Calculated properties

O6 P2 Sr1 (#5) by r²SCAN -> atomic volume 14 Å³/atom; vs expt.: O6 P2 Sr1 (P21/c): volume 13.76 Å³/atom (diffraction)
anti-Ruddlesden–Popper Ba4As2O (I4/mmm) by r2SCANh -> atomic volume 33 Å³/atom
Mo1 O4 Zn1 (#216) by HSE06 -> calculated band gap 6.0 eV; vs expt.: Mo1 O4 Zn1 (wolframite, P2/c): band gap 3.22 eV
KLa2NbO6 (P-31m), no spin by r²SCAN -> heat of formation -3.1 eV per atom
Li2FeO3 (Cc) by HSE06 -> heat of formation -1.8 eV per atom
NaAgCrO4 (I-4) by GGA-PBE -> volumetric mass density 3.27 g/cm³, E_coh 4.39 eV per atom
As1 H3 O4 (#4) by r²SCAN -> magnetic moment per atom 0.0 Bohr magnetons per atom
KCdP7 (R3) by r²SCAN -> volumetric mass density 2.49 g/cm³, ΔE vs. competing phases 65 meV atom⁻¹, E_coh 3.06 eV per atom
Lu1 S2 Tl1 (#166) by GGA-PBE -> magnetic moment per atom 0.0 Bohr magnetons per atom
F5 H1 Mn2 Rb2 (#8) by r2SCAN+U -> largest site-resolved magnetic moment 4.22 μB, magnetisation μ_0M 0.00 T, energy change from FM to the most stable non-FM ordering -27 meV per magnetic atom
Hg3 S2 (#15) by HSE06+D3 -> calculated band gap 1.1 eV
FeSn(BO3)2 (R-3) by r2SCAN+U -> magnetic moment per atom 0.0 Bohr magnetons per atom